Calculated properties

r2SCAN run on Rh3Sn [I4/mmm] finished: ΔHf = -0.27 eV per atom
PBE run on MgTiOsPt [F-43m] finished: ρ_calc = 12.52 g/cm3, energy relative to competing phases = 221 meV atom⁻¹, cohesive energy = 5.74 eV per atom, density of states at the Fermi level = 0.09 per eV per atom
r2SCAN run on orthorhombic rubidium iron sulfide (RbFe2S3) [Cmcm] finished: calculated lowest direct bandgap = 1.42 eV
r2SCAN run on MnP-type vanadium arsenide, nonmagnetic calculation finished: mean atomic volume = 15.2 Å^3/atom
HSEsol run on tetragonal copper scandium sulfide (CuScS2) [I-42d] finished: mean atomic volume = 20.6 Å^3/atom; vs experiment: CuScS2 (P3m1): volume 18.40 Å³/atom (diffraction)
r2SCAN+U run on orthorhombic lithium iron fluoride (LiFeF3) [Fddd] (remark: the magnetic order is undecided) finished: highest magnetic moment on any atom = 3.44 Bohr magnetons, μ0M = 0.79 T, energy change from FM to the most stable non-FM ordering = 0.0 meV per magnetic atom
r2SCAN run on triclinic molybdenum sulfide (Mo3S4) [P-1] finished: highest magnetic moment on any atom = 0.33 Bohr magnetons, μ0M = 0.06 T, abs(P(EF)) = 9 %, energy change from FM to the most stable non-FM ordering = 0.0 meV per magnetic atom
PBE run on tetragonal rubidium tantalum nitride (RbTaN2) [I-42d] finished: mean atomic volume = 20.2 Å^3/atom
r2SCAN+rVV10 run on monoclinic AlSbI6 [C2/c] finished: ρ_calc = 4.23 g/cm3, energy relative to competing phases = 27 meV atom⁻¹, cohesive energy = 2.43 eV per atom; vs experiment: AlSbI6 (monoclinic): density 4.39 g/cm³ (calculated from X-ray cell)
r2SCAN run on triclinic aluminum zirconium fluoride (AlZrF6) [P-1] finished: mean atomic volume = 13.5 Å^3/atom
r2SCAN run on orthorhombic CNSeI [Pnma] finished: net magnetic moment μ = 0.00 μB/atom
r2SCAN+rVV10 run on trigonal cesium indium bromide (CsInBr3) [P-3m1] finished: net magnetic moment μ = 0.00 μB/atom